First-principles data

Within DFT-r2SCAN, the La-Au compound LaAu (space group Cmcm) ((001)-plane biaxial strain: +1%) is found to have a lowest Γ-point phonon frequency excluding acoustic modes (imaginary reported as negative) of 58.37 cm^-1.
In the lab, Ga1.5Al0.5O3 (alloy, monoclinic beta, C2/m) shows a band gap of 5.15 eV (film, XPS energy loss onset). ordered Ga1.5Al0.5O3 (space group R3) was studied in rSCAN, where its calculated smallest valence-to-conduction band gap at the same k-point equals 3.815 eV.
titanium(III) oxyfluoride (TiOF) (space group R-3m) ((0001)-plane biaxial strain: +1%) was studied in DFT-PBE, where its magnetic moment per atom equals 0.3 μB/atom.
In experiments on GaN (F-43m), the static permittivity is 9.3 (zincblende). Within DFT (LDA), zinc-blende GaN (space group F-43m) is found to have a static k value of 10.
Ca2In2O5 (calcium indium oxide) (space group Ima2) was studied in DFT-HSE06, where its calculated smallest valence-to-conduction band gap at the same k-point equals 2.385 eV.
Within DFT-PBE, Ba2ZrRuO6 (barium zirconium ruthenium oxide) (space group Fm-3m) ((001)-plane biaxial strain: -1%) is found to have a magnetic moment per atom of 0.2 μB/atom.
Within HSE06@PBE, MoSeTe (space group P-3m1) is found to have a calculated smallest valence-to-conduction band gap at the same k-point of 1.722 eV.
Ni2Hg3Ge (nickel mercury germanide) (space group Fd-3m) was studied in DFT-PBE, where its a-axis lattice constant equals 11.77 Å.